Calculated properties

## Al3NAs2 [I-4m2], at 8 GPa
HSEsol results
calculated electronic band gap: 1.16 eV

## W2SO5 [P4mm]
PBEsol results
calculated electronic band gap: 0.44 eV

## BaSr2CaO4 [Cmmm]
B3LYP results
calculated electronic band gap: 4.61 eV

## YSc2In3 [P4/mmm]
HISS results
calculated electronic band gap: 0.00 eV

## InAgAuMg [F-43m]
SCAN results
calculated electronic band gap: 0.00 eV

## BaSrTe2 [R3m], on the lattice of BaCaTe2
RS-DDH results
calculated electronic band gap: 2.46 eV

## PtNiRh4La2B2 [I4/mmm]
HSE06 results
calculated electronic band gap: 0.00 eV

## Pb2SnS2Te [P3m1]
HSE06 results
calculated electronic band gap: 0.62 eV

## TiS [P-6m2], +2.25% shear strain between [1-100] and [0001]
PBEsol results
calculated electronic band gap: 0.00 eV

## Zn3CdO4 [P-4m2]
LDA results
calculated electronic band gap: 0.21 eV
expt.: Zn3CdO4 (alloy, P63mc): band gap 2.46 eV (film, near-band-edge luminescence)

## ScAlN2 [C2/m]
RS-DDH results
calculated electronic band gap: 1.86 eV

## Ta2P2TeSe [C2]
TPSS results
calculated electronic band gap: 0.00 eV

## Al2Ga2As3Sb [Cmm2], +3% uniaxial strain along [010]
M11-L results
calculated electronic band gap: 0.85 eV

## SrMgNI [P-3m1]
HSE06 results
calculated electronic band gap: 1.98 eV

## Cd4SSe3 [Pmn2_1], at 6 GPa
HSE06 results
calculated electronic band gap: 1.92 eV

## CdHgTe2 [I-42d]
revTPSS results
remark: doubtful: the gap is so narrow that the bands may be crossed or inverted
calculated electronic band gap: 0.11 eV

## Sn3SeS5 [P3m1], +1.5% biaxial strain in the (0001) plane, other dimensions held
GW (G0W0@HSE06) results
calculated electronic band gap: 2.07 eV

## Al3CuNiCo [P3m1], -0.8% biaxial strain in the (11-20) plane
MS-PBEl results
calculated electronic band gap: 0.00 eV

## Nb5Ta4 [P-3m1]
PBEsol results
calculated electronic band gap: 0.00 eV

## Al4Si4As3P [Cm]
GW (G0W0@r2SCAN) results
calculated electronic band gap: 1.67 eV

## K2Ag2SeTe [P-6m2]
WC results
calculated electronic band gap: 0.00 eV

## SnAg2GeBr6 [R3], -3% uniaxial strain along [0001]
r²SCAN results
calculated electronic band gap: 2.93 eV

## CdLiBO3 [P-1]
optPBE-vdW results
calculated electronic band gap: 2.65 eV

## NiIrZrSi2 [I-4m2], on the lattice of ZrCoNiSi2
HSE06 results
calculated electronic band gap: 0.00 eV